Calculated properties

According to DFT-LDA, LiInO (P4/mmm, no. 123) (under 5 GPa pressure) (remark: without LO-TO splitting) has a highest zone-center phonon frequency of 396 cm-1.
At the DFT (PBE) level, rock salt titanium(III) nitride (remark: without LO-TO splitting) shows a highest zone-center phonon frequency of 506 cm-1.
At the MACE-MPA-0 (machine-learned potential) level, SiGe (P-6m2) (-0.5% biaxial strain in the (10-10) plane) (remark: without LO-TO splitting) shows a highest zone-center phonon frequency of 400 cm-1. In experiments on Si0.5Ge0.5 (diamond-type random alloy, Fd-3m), the highest zone-centre phonon is 490 cm⁻¹ (film, 300 K, Raman scattering).
At the DFT (PBEsol) level, AlTlO$_2$ (Fd$\bar{3}$m, no. 227) (remark: without LO-TO splitting) shows a highest zone-center phonon frequency of 960 cm-1.
According to revPBE+D3(BJ), PbLi$_3$ (Fm$\bar{3}$m, no. 225) (remark: without LO-TO splitting) has a highest zone-center phonon frequency of 381 cm-1.
According to PBE+D3(BJ), MgIn2Se4 (Fd-3m) (remark: without LO-TO splitting) has a highest zone-center phonon frequency of 265 cm-1.
At the DFT (PBEsol) level, Al$_2$PtRh (P4/mmm, no. 123) (remark: without LO-TO splitting) shows a highest zone-center phonon frequency of 391 cm-1.
At the SevenNet-0 (machine-learned potential) level, K5NCl2 (P4/mmm) (remark: without LO-TO splitting) shows a highest zone-center phonon frequency of 164 cm-1.
At the GFN1-xTB (tight binding) level, Pb$_3$Se$_2$Te (P$\bar{3}$m1, no. 164) ((0001) plane strained biaxially by +1.5%, remaining dimensions unchanged) (remark: without LO-TO splitting) shows a highest zone-center phonon frequency of 181 cm-1.
At the DFT (PBE) level, Pb2ZrTiO6 (P4mm) (-3% uniaxial strain along [001], other dimensions held) (remark: without LO-TO splitting) shows a highest zone-center phonon frequency of 752 cm-1.
At the MACE-MPA-0 (machine-learned potential) level, AgNi$_4$Er (F$\bar{4}$3m, no. 216) (remark: without LO-TO splitting) shows a highest zone-center phonon frequency of 277 cm-1.
According to PET-MAD-S 1.6 (machine-learned potential), W2SO9 (P4/mmm) (remark: without LO-TO splitting) has a highest zone-center phonon frequency of 1019 cm-1.
At the MACE-MPA-0 (machine-learned potential) level, AuYOSe (R3m, no. 160) (remark: without LO-TO splitting) shows a highest zone-center phonon frequency of 236 cm-1.
At the PET-OMAD-S (machine-learned potential) level, Cu3TaSe4 (P-43m) (remark: without LO-TO splitting) shows a highest zone-center phonon frequency of 271 cm-1.
According to rigid-ion Morse (force field), SnTi$_2$Ba$_3$O$_9$ (Pmm2, no. 25) (remark: doubtful; without LO-TO splitting) has a highest zone-center phonon frequency of 705 cm-1.
According to DFT-LDA, cubic scandium(III) fluoride (remark: doubtful; without LO-TO splitting) has a highest zone-center phonon frequency of 495 cm-1. Experiment gives it a highest zone-centre phonon of 520 cm⁻¹ (powder, infrared absorption band).
According to DFT (PBE), rhombohedral BaTiO3 (R3m) (+2.4% biaxial strain in the (0001) plane) (remark: without LO-TO splitting) has a highest zone-center phonon frequency of 534 cm-1. When unstrained BaTiO3 (R3m) is measured, the highest zone-centre phonon is 522 cm⁻¹ (single crystal, Raman scattering).
At the PET-OMAD-S (machine-learned potential) level, ordered AlP$_{0.875}$As$_{0.125}$ (Cm, no. 8) (remark: without LO-TO splitting) shows a highest zone-center phonon frequency of 448 cm-1.
According to PET-OMat-S+D3(BJ) (machine-learned potential), PtSnS$_4$ (P2/m, no. 10) (remark: without LO-TO splitting) has a highest zone-center phonon frequency of 336 cm-1.
According to PET-OMat-S (machine-learned potential), Ti$_6$HfC$_7$ (R$\bar{3}$m, no. 166) (remark: without LO-TO splitting) has a highest zone-center phonon frequency of 705 cm-1.
At the DFT (PBE) level, wurtzite cadmium(II) selenide (P6$_3$mc, no. 186) (+1% strain applied along the [0001] axis) (remark: without LO-TO splitting) shows a highest zone-center phonon frequency of 171 cm-1.
According to SevenNet-l3i5+D3(BJ) (machine-learned potential), Zn$_3$SrO$_4$ (R$\bar{3}$m, no. 166) (remark: without LO-TO splitting) has a highest zone-center phonon frequency of 509 cm-1.
According to PET-OMat-S (machine-learned potential), TaNb3C4 (Cmmm) (remark: without LO-TO splitting) has a highest zone-center phonon frequency of 642 cm-1.
At the DFT (PBEsol) level, tetragonal YOCl (P4/nmm) (+3% biaxial strain in the (001) plane) (remark: without LO-TO splitting) shows a highest zone-center phonon frequency of 484 cm-1.